First-principles data

At the PET-MAD-S 1.6 (machine-learned potential) level, tetragonal Mg14YSc (space group P4/mmm, #123) shows an elastic stiffness constant C44 of 39.81 GPa and a Poisson's ratio (Voigt–Reuss–Hill average) of 0.319.
At the EAM (force field) level, tetragonal TaPtNiCu (space group I-4m2, #119) shows an elastic stiffness constant C44 of 85.46 GPa, a Poisson's ratio (Voigt–Reuss–Hill average) of 0.384, a longitudinal acoustic velocity (polycrystalline average) of 4.126 km s⁻¹, a v_t (polycrystal) of 1.790 km s⁻¹ and a θ_D from the mean sound velocity of 254.1 K.
At the SevenNet-l3i5 (machine-learned potential) level, rhombohedral Hf3Ti4N7 (space group R-3m, #166) shows an elastic stiffness constant C44 of 151.7 GPa and a Poisson's ratio (Voigt–Reuss–Hill average) of 0.294.
At the PET-OMat-S (machine-learned potential) level, tetragonal Hf4NiGe (space group I422, #97) shows an elastic stiffness constant C44 of 48.01 GPa, a Poisson's ratio (Voigt–Reuss–Hill average) of 0.361, a longitudinal acoustic velocity (polycrystalline average) of 3.660 km s⁻¹, a v_t (polycrystal) of 1.709 km s⁻¹ and a θ_D from the mean sound velocity of 215.2 K.
According to MACE-MPA-0 (machine-learned potential), tetragonal Ta2MoMn (space group P4/mmm, #123) has an elastic stiffness constant C44 of 76.80 GPa, a Poisson's ratio (Voigt–Reuss–Hill average) of 0.344, a longitudinal acoustic velocity (polycrystalline average) of 5.529 km s⁻¹, a v_t (polycrystal) of 2.697 km s⁻¹ and a θ_D from the mean sound velocity of 359.5 K.
At the PBEsol level, rhombohedral ScGa2CrO6 (space group R3, #146) shows an elastic stiffness constant C44 of 84.28 GPa, a highest Gamma-point phonon wavenumber of the calculated cell of 654.1 cm^-1, a maximum spin magnetic moment on a single atom of 2.505 Bohr magnetons, a Poisson's ratio (Voigt–Reuss–Hill average) of 0.317, a longitudinal acoustic velocity (polycrystalline average) of 7.666 km s⁻¹ and a v_t (polycrystal) of 3.965 km s⁻¹.
At the PET-OMat-S (machine-learned potential) level, tetragonal LaCuNiGe2 (space group I-4m2, #119) shows an elastic stiffness constant C44 of 52.27 GPa, a Poisson's ratio (Voigt–Reuss–Hill average) of 0.288, a longitudinal acoustic velocity (polycrystalline average) of 4.652 km s⁻¹, a v_t (polycrystal) of 2.538 km s⁻¹ and a θ_D from the mean sound velocity of 322.2 K.
According to MACE-MPA-0 (machine-learned potential), hexagonal BaAg4Zn (space group P-6m2, #187) has an elastic stiffness constant C44 of 18.60 GPa, a Poisson's ratio (Voigt–Reuss–Hill average) of 0.338, a longitudinal acoustic velocity (polycrystalline average) of 3.064 km s⁻¹, a v_t (polycrystal) of 1.517 km s⁻¹ and a θ_D from the mean sound velocity of 177.7 K.
According to PET-OMat-S (machine-learned potential), rhombohedral Pd3NiGa4 (space group R3, #146) has an elastic stiffness constant C44 of 51.35 GPa and a Poisson's ratio (Voigt–Reuss–Hill average) of 0.324.
According to PBEsol, tetragonal Na2MgSnSe4 (space group I-4, #82) has an elastic stiffness constant C44 of 11.12 GPa.
According to HSE06, tetragonal Li2TlI3 (space group P-4m2, #115) has an elastic stiffness constant C44 of 3.97 GPa, a Poisson's ratio (Voigt–Reuss–Hill average) of 0.356, a longitudinal acoustic velocity (polycrystalline average) of 2.180 km s⁻¹, a v_t (polycrystal) of 1.030 km s⁻¹ and a θ_D from the mean sound velocity of 105.6 K.
According to r²SCAN, rhombohedral Ru2IrCo2 (space group R3m, #160) (remark: doubtful) has an elastic stiffness constant C44 of 113.7 GPa and a Poisson's ratio (Voigt–Reuss–Hill average) of 0.244.
At the r²SCAN level, Sr3Ni (space group P6322) shows an elastic stiffness constant C44 of 10.81 GPa, a Poisson's ratio (Voigt–Reuss–Hill average) of 0.245, a longitudinal acoustic velocity (polycrystalline average) of 3.213 km s⁻¹, a v_t (polycrystal) of 1.867 km s⁻¹ and a θ_D from the mean sound velocity of 178.7 K.
According to CHGNet 0.3.0 (machine-learned potential), trigonal BaVRuO6 (space group P312, #149) (remark: not the ground state) has an elastic stiffness constant C44 of 24.51 GPa, a Poisson's ratio (Voigt–Reuss–Hill average) of 0.347, a longitudinal acoustic velocity (polycrystalline average) of 4.647 km s⁻¹, a v_t (polycrystal) of 2.248 km s⁻¹ and a θ_D from the mean sound velocity of 306.1 K.
At the PBEsol level, cubic Ba2CaRuO6 (space group Fm-3m, #225) (remark: not the ground state) shows an elastic stiffness constant C44 of 47.10 GPa, a maximum spin magnetic moment on a single atom of 0.991 Bohr magnetons, a Poisson's ratio (Voigt–Reuss–Hill average) of 0.288, a longitudinal acoustic velocity (polycrystalline average) of 5.813 km s⁻¹, a v_t (polycrystal) of 3.172 km s⁻¹ and a θ_D from the mean sound velocity of 435.0 K.
According to PBEsol, trigonal Cs2ScCoBr6 (space group P-3m1, #164) has an elastic stiffness constant C44 of 7.01 GPa, a maximum spin magnetic moment on a single atom of 1.845 Bohr magnetons, a Poisson's ratio (Voigt–Reuss–Hill average) of 0.277, a longitudinal acoustic velocity (polycrystalline average) of 2.491 km s⁻¹, a v_t (polycrystal) of 1.384 km s⁻¹ and a θ_D from the mean sound velocity of 147.4 K.
At the PET-OMAD-S (machine-learned potential) level, trigonal CaMgCu2P2 (space group P-3m1, #164) shows an elastic stiffness constant C44 of 39.34 GPa, a Poisson's ratio (Voigt–Reuss–Hill average) of 0.245, a longitudinal acoustic velocity (polycrystalline average) of 5.941 km s⁻¹, a v_t (polycrystal) of 3.454 km s⁻¹ and a θ_D from the mean sound velocity of 449.7 K.
At the EAM (force field) level, trigonal Co2Ag (space group P-3m1, #164) shows an elastic stiffness constant C44 of 46.05 GPa, a Poisson's ratio (Voigt–Reuss–Hill average) of 0.349, a longitudinal acoustic velocity (polycrystalline average) of 4.803 km s⁻¹, a v_t (polycrystal) of 2.311 km s⁻¹ and a θ_D from the mean sound velocity of 326.6 K.
At the SevenNet-0 (machine-learned potential) level, BaCaZn (space group P4/mmm) shows an elastic stiffness constant C44 of 6.66 GPa and a Poisson's ratio (Voigt–Reuss–Hill average) of 0.305.
At the EAM (force field) level, tetragonal Pt4Ni5 (space group I4/mmm, #139) shows an elastic stiffness constant C44 of 80.85 GPa, a Poisson's ratio (Voigt–Reuss–Hill average) of 0.374, a longitudinal acoustic velocity (polycrystalline average) of 4.179 km s⁻¹, a v_t (polycrystal) of 1.877 km s⁻¹ and a θ_D from the mean sound velocity of 272.7 K.
According to PBEsol, tetragonal CaMgP (space group I4/mmm, #139) has an elastic stiffness constant C44 of 42.85 GPa, a Poisson's ratio (Voigt–Reuss–Hill average) of 0.188, a longitudinal acoustic velocity (polycrystalline average) of 6.900 km s⁻¹, a v_t (polycrystal) of 4.278 km s⁻¹ and a θ_D from the mean sound velocity of 511.0 K.
According to PET-OMAD-S (machine-learned potential), CaCuPtGe2 (space group I-4m2) has an elastic stiffness constant C44 of 30.96 GPa, a Poisson's ratio (Voigt–Reuss–Hill average) of 0.365, a longitudinal acoustic velocity (polycrystalline average) of 3.983 km s⁻¹, a v_t (polycrystal) of 1.838 km s⁻¹ and a θ_D from the mean sound velocity of 236.4 K.
At the PET-OMat-S+D3(BJ) (machine-learned potential) level, trigonal LaH2I (space group P-3m1, #164) shows an elastic stiffness constant C44 of 9.19 GPa and a Poisson's ratio (Voigt–Reuss–Hill average) of 0.257.
According to MACE-MPA-0 (machine-learned potential), Hf10Ga6N (space group P-31m) has an elastic stiffness constant C44 of 76.05 GPa, a Poisson's ratio (Voigt–Reuss–Hill average) of 0.240, a longitudinal acoustic velocity (polycrystalline average) of 4.325 km s⁻¹, a v_t (polycrystal) of 2.530 km s⁻¹ and a θ_D from the mean sound velocity of 318.1 K.
According to PET-OMat-S (machine-learned potential), trigonal Hf2VC3 (space group P-3m1, #164) has an elastic stiffness constant C44 of 190.0 GPa, a Poisson's ratio (Voigt–Reuss–Hill average) of 0.215, a longitudinal acoustic velocity (polycrystalline average) of 6.649 km s⁻¹, a v_t (polycrystal) of 4.004 km s⁻¹ and a θ_D from the mean sound velocity of 587.4 K.
According to MACE-MPA-0 (machine-learned potential), tetragonal Mn3SiC (space group I4/mcm, #140) has an elastic stiffness constant C44 of 41.15 GPa, a highest Gamma-point phonon wavenumber of the calculated cell of 553.7 cm^-1, a Poisson's ratio (Voigt–Reuss–Hill average) of 0.320, a longitudinal acoustic velocity (polycrystalline average) of 6.488 km s⁻¹, a v_t (polycrystal) of 3.340 km s⁻¹ and a θ_D from the mean sound velocity of 510.1 K.
At the PBEsol level, chalcopyrite-type zinc tin antimonide shows an elastic stiffness constant C44 of 30.35 GPa, a Poisson's ratio (Voigt–Reuss–Hill average) of 0.285, a longitudinal acoustic velocity (polycrystalline average) of 3.714 km s⁻¹, a v_t (polycrystal) of 2.035 km s⁻¹ and a θ_D from the mean sound velocity of 214.9 K. Measurements on ZnSnSb2 (I-42d) find a longitudinal speed of sound of 4.03 km/s (corrected for porosity, at room temperature, by ultrasonic pulse echo, on a sintered polycrystal of 85% density), a transverse speed of sound of 2.302 km/s (polycrystal, 295 K, ultrasonic pulse echo) and a Debye temperature of 243 K (polycrystal, from elastic constants, from pulse-echo speeds of sound extrapolated to zero porosity).
According to vdW-DF2, tetragonal Ra2TeH2 (space group I4/mmm, #139) has an elastic stiffness constant C44 of 12.71 GPa, a Poisson's ratio (Voigt–Reuss–Hill average) of 0.276, a longitudinal acoustic velocity (polycrystalline average) of 2.761 km s⁻¹, a v_t (polycrystal) of 1.537 km s⁻¹ and a θ_D from the mean sound velocity of 161.1 K.
According to SevenNet-0 (machine-learned potential), rhombohedral PdGaO2 (space group R-3m, #166) has an elastic stiffness constant C44 of 39.35 GPa, a Poisson's ratio (Voigt–Reuss–Hill average) of 0.338, a longitudinal acoustic velocity (polycrystalline average) of 5.849 km s⁻¹, a v_t (polycrystal) of 2.894 km s⁻¹ and a θ_D from the mean sound velocity of 426.0 K.
According to SevenNet-0 (machine-learned potential), hexagonal Mg2CoSn (space group P63/mmc, #194) has an elastic stiffness constant C44 of 39.00 GPa, a Poisson's ratio (Voigt–Reuss–Hill average) of 0.342, a longitudinal acoustic velocity (polycrystalline average) of 5.053 km s⁻¹, a v_t (polycrystal) of 2.476 km s⁻¹ and a θ_D from the mean sound velocity of 314.9 K.
At the SevenNet-0 (machine-learned potential) level, Sc2ZrAl5 (space group I4/mmm) shows an elastic stiffness constant C44 of 42.69 GPa, a Poisson's ratio (Voigt–Reuss–Hill average) of 0.358, a longitudinal acoustic velocity (polycrystalline average) of 6.059 km s⁻¹, a v_t (polycrystal) of 2.849 km s⁻¹ and a θ_D from the mean sound velocity of 361.1 K.
At the HSE06 level, tetragonal YbHCl (space group P4/nmm, #129) shows an elastic stiffness constant C44 of 34.13 GPa, a Poisson's ratio (Voigt–Reuss–Hill average) of 0.240, a longitudinal acoustic velocity (polycrystalline average) of 3.366 km s⁻¹, a v_t (polycrystal) of 1.969 km s⁻¹ and a θ_D from the mean sound velocity of 252.5 K.